Computed values

At the LDA level, a two-dimensional (2D) nanosheet of Sb₂Se₃ (Pnma, #62) (1 layer) shows an E_vac − E_CBM of 4.60 eV. Measurements on Sb2Se3 (Pnma) find an electron affinity of 4.15 eV.
According to TPSS, a (112̄0)-cut slab of PtK₂C₂ (about 10 Å thick (on the ordered crystal's own axes), with Cs for the outermost K) has an E_vac − E_CBM of 0.87 eV.
At the r2SCAN+rVV10 level, a two-dimensional (2D) nanosheet of Ge₂Sb₂S₅ (P3̄m1, #164) (1 layer) shows an E_vac − E_CBM of 4.78 eV.
According to PBEsol, the (112̄0) surface plane of AlGa₄N₃P₂ (R3m, #160) (6.8 Å film) has an E_vac − E_CBM of 4.05 eV.
At the PBEsol level, the (010) surface plane of Al₂GaP₃ (Imm2, #44) (5.8 Å film) shows an E_vac − E_CBM of 5.08 eV.
According to PBE, the (112̄0) surface plane of SnGe (R3̄m, #166) (4.4 Å film, hydrogen-capped) has an E_vac − E_CBM of 3.62 eV.
At the LDA level, the (101) surface plane of Bi₂O₂Se (I4/mmm, #139) (3.7 Å film) shows an E_vac − E_CBM of 3.70 eV.
At the PBE level, the (110) surface plane of SnS₂ (I4̄2d, #122) (6.5 Å film) shows an E_vac − E_CBM of 4.96 eV. As measured, SnS2 (P-3m1) has an electron affinity of 4.16 eV (single crystal, 300 K, slight surface contamination, possible band bending, XPS and IPES).
At the optB86b-vdW level, a two-dimensional (2D) nanosheet of GaInSe₂ (P3m1, #156) (2 layers) (remark: doubtful) shows an E_vac − E_CBM of 4.88 eV.
At the PBEsol level, the (110) surface of CsI (Fm-3m) (8.3 Å film) shows an E_vac − E_CBM of 1.68 eV. Experimentally, CsI (Pm-3m) has an electron affinity of 0.1 eV.
According to LDA, a two-dimensional (2D) nanosheet of alpha-GeSe (Pnma, #62) (1 layer) has an E_vac − E_CBM of 3.56 eV. In the lab, GeSe (Pnma) shows an electron affinity of 4.27 eV (ionisation energy less the band gap).
According to LDA, a two-dimensional (2D) nanosheet of Ga₂TeSe (P3m1, #156) (1 layer) (remark: doubtful) has an E_vac − E_CBM of 4.23 eV.
According to PBE+D3(BJ), a sheet of HfNI (R-3m) (2 layers) has an E_vac − E_CBM of 4.01 eV.
At the PBEsol level, the (010) surface plane of GaIn₂P₃ (Imm2, #44) (18.2 Å film) shows an E_vac − E_CBM of 4.05 eV.
According to PBE+D3(BJ), a two-dimensional (2D) nanosheet of MoWSTe₃ (Cm, #8) (3 layers) (remark: doubtful) has an E_vac − E_CBM of 4.63 eV.
According to PBEsol, the (001) surface of alpha-cristobalite GeO2 (P41212) (7.2 Å film) has an E_vac − E_CBM of 5.88 eV.
At the PBE level, the (112̄0) surface plane of SnGe₂SeTe₂ (P3m1, #156) (8.4 Å film) shows an E_vac − E_CBM of 4.06 eV.
According to HSE06@PBE, a two-dimensional (2D) nanosheet of MoW₂S₆ has an E_vac − E_CBM of 3.69 eV.
At the PBE level, the (101̄0) surface plane of 4H-SiC (10.7 Å film, hydrogen-capped) shows an E_vac − E_CBM of 2.42 eV.
At the PBEsol level, the (112̄0) surface plane of AlGaAs₂ (P3m1, #156) (10.0 Å film) shows an E_vac − E_CBM of 4.04 eV.
According to PBE0@PBE, the (010) surface plane of Cd₄S₃Se (Cm, #8) (4.2 Å film) has an E_vac − E_CBM of 3.23 eV.
At the PBE+D3(BJ) level, a two-dimensional (2D) nanosheet of 1T-SnSe₂ (P3̄m1, #164) (3 layers) shows an E_vac − E_CBM of 5.26 eV. In experiments on SnSe2 (P-3m1), the electron affinity is 5.18 eV (n-type).
At the PBE+D3(BJ) level, a two-dimensional (2D) nanosheet of WSeTe (P6₃mc, #186) (1 layer) (remark: doubtful) shows an E_vac − E_CBM of 3.81 eV.
At the PBE level, a two-dimensional (2D) nanosheet of WSSe (P3̄m1, #164) (4 layers) shows an E_vac − E_CBM of 3.50 eV.
At the PBEsol level, the (112̄0) surface plane of AgCuBr₂ (R3m, #160) (4.1 Å film) shows an E_vac − E_CBM of 3.64 eV.
At the PBE level, a two-dimensional (2D) nanosheet of CrTiBr₅Cl shows an E_vac − E_CBM of 4.82 eV.
According to PBE, the (100) surface plane of NbMnO₄ (I4̄m2, #119) (7.9 Å film) has an E_vac − E_CBM of 5.67 eV.
At the PBE level, the (112̄0) surface plane of HgBe₃S₂Se₂ (R3m, #160) (5.5 Å film) shows an E_vac − E_CBM of 4.25 eV.
According to r2SCAN+rVV10, the (010) surface of Na2CoGaO4 (C2/m) (5.9 Å film) has an E_vac − E_CBM of 3.26 eV.
According to HSE06@PBE, the (110) surface of CsKO (F-43m) (7.0 Å film) has an E_vac − E_CBM of 1.20 eV.
At the PBE level, the (100) surface plane of Si₃Ge₂Sn (Imm2, #44) (6.1 Å film, hydrogen-capped) shows an E_vac − E_CBM of 3.53 eV.
At the PBE level, a two-dimensional (2D) nanosheet of ZrHfS₄ shows an E_vac − E_CBM of 5.25 eV.